Simulation summary

Formula; Space group; Case; measured; Method; Volume per atom [Å^3/atom]
Cr3Si-type HgZr3; -; -; volume 21.48 Å³/atom (diffraction); SCAN; 21.4
CuBSSe; I212121; -; -; r²SCAN+D4; 15.2
Fr2NaGaF6; Fm-3m; -; -; r²SCAN+D4+SOC; 17.0
Na3VS2Se2; Cmm2; -; -; DFT (PBEsol); 41.1
Si5C2Ge3; R3m; -; -; DFT (PBEsol); 16.4
SbSI; C2/m; -; SbSI (Pnma): volume 29.49 Å³/atom (diffraction); DFT-LDA; 27.9
InGa2P3; Imm2; -; -; DFT (r2SCAN); 22.0
Au5Pd; Cmmm; -; -; PET-OMat-S (machine-learned potential); 17.4
GeO2; C2/c; -; GeO2 (P42/mnm): volume 9.23 Å³/atom (diffraction); MACE-MPA-0 (machine-learned potential); 13.7
SnSr2BaO; P4/mmm; -; -; DFT (r2SCAN); 29.2
Al4IrSrSi2; P4/mmm; -; -; DFT-LDA; 17.9
Ga2InSb2P; Cmc2_1; -; -; DFT (PBEsol); 27.2
ZnLiZrSc; P4mm; -; -; DFT (r2SCAN); 19.3
AuLaO; P4/nmm; -; -; DFT (PBEsol); 19.9
Cs2Au2Zn2TeSe3; Cm; -; -; hybrid DFT (HSE06); 31.7
Pb4GeSn3; Cm; -; -; vdW-DF2; 42.7
Al3W; P4/mmm; -; -; r²SCAN+SOC; 15.6
Ru2HfB2; I4/mmm; 4 GPa; -; r²SCAN+SOC; 11.8
BiAgF4; I4_1/amd; -; -; SevenNet-l3i5 (machine-learned potential); 15.8
LiH; R3m; (0001) plane strained biaxially by -1.5%; unstrained LiH (Fm-3m): volume 8.45 Å³/atom (diffraction); DFT-LDA; 7.5
PtV5; Cmmm; -; -; optB88-vdW; 13.6
PdV8; I4/mmm; 1.5 GPa; -; DFT (PBEsol); 13.0
PdLaSb; F-43m; -; -; rSCAN; 26.6
Al4Zr5La; P4/mmm; -; -; PET-OMat-S (machine-learned potential); 21.1
Ga3B2P3Sb2; R3m; -0.5% biaxial strain in the (0001) plane; -; PET-OMAD-S (machine-learned potential); 19.0
TiRb2Br4I2; C2/m; -; -; DFT (r2SCAN); 36.2
delafossite InAgO2; R-3m; -; volume 14.63 Å³/atom (diffraction); DFT (r2SCAN); 14.8
CuRh; P4/nmm; -; -; DFT-LDA; 12.2
GaIrRuV; F-43m; 4.5 GPa; -; DFT (PBEsol); 13.2
L12 Ni3Ti; Pm-3m; -; Ni3Ti (P63/mmc): volume 11.67 Å³/atom (diffraction); DFT (r2SCAN); 11.4
NbF4; I4/mmm; under uniaxial strain of +2% in the [100] direction; -; r²SCAN+rVV10+SOC; 13.1
Cu4KRb3O4; Imm2; -; -; DFT (r2SCAN); 23.0